DFT results

Calculations on wurtzite beryllium monoxide (space group P63mc) with vdW-DF2 yield a cell length a of 2.735 Å and a cell parameter along the c axis of 4.450 Å. In the lab, it shows a = 2.698 Å.

Calculations on Cs2ZnSn3Se8 (space group P212121) with vdW-DF-cx yield a cell length a of 7.792 Å, a unit-cell parameter b of 12.431 Å and a cell parameter along the c axis of 18.343 Å. In experiments on Cs2ZnSn3Se8 (P212121), a = 7.815, b = 12.653, c = 18.375 Å (293 K, diffraction, on the paper's own axes).

Calculations on Zr5Sn3 (space group P63/mcm) with LAK yield a cell length a of 8.635 Å and a cell parameter along the c axis of 5.887 Å. Experimentally, it has a = 8.461, c = 5.777 Å (hexagonal Mn5Si3-type, powder XRD Rietveld refinement).

Calculations on corundum-type Co4Nb2O9 with PBE0 (remark: in its own antiferromagnetic order) yield a magnetization M of 0.00 μB per atom.

Calculations on KFeO2 (space group Pbca) with r2SCANh yield a calculated min. direct gap of 4.19 eV.

With GGA-PBEsol, we obtain for Sc3CrO6 (space group R-3) an ω_max(Γ) with LO-TO splitting of 709 1/cm.

Calculations on dipotassium trimolybdate (space group C2/c) with HSE yield a calculated energy band gap of 5.03 eV.

With rVV10, we obtain for C15 LuIr2 a heat of formation of -0.79 eV per atom.

With GGA-PBE, we obtain for w-indium mononitride a longitudinal acoustic velocity (vL) of 5.38 km/s, a transverse acoustic velocity of 2.83 km/s and a Debye temp. of 373 K. When it is measured, the Debye temperature is 660 K (calorimetric, fit over narrow temperature range, heat capacity Debye fit).

With r2SCAN+D3, we obtain for LuFe2O4 (space group R-3m) (remark: D3 may have made this false) a heat of formation of -2.37 eV per atom.

With B3LYP, we obtain for α-aluminum(III) oxide an elastic stiffness constant C33 of 494 GPa, an elastic stiffness constant C44 of 137 GPa and an elastic stiffness constant C66 of 163 GPa. In experiments on it, the C33 is 498 GPa (corundum, single crystal, 293 K, ultrasonic), the C44 is 146 GPa (α (sapphire), single crystal) and the C66 is 170.5 GPa (corundum, single crystal).

With vdW-DF-cx, we obtain for orthorhombic dinickel silicide a heat of formation of -0.58 eV per atom. Experimentally, it has a formation enthalpy of -132 kJ/mol (anti-PbCl2 type, low-temperature form, 298 K).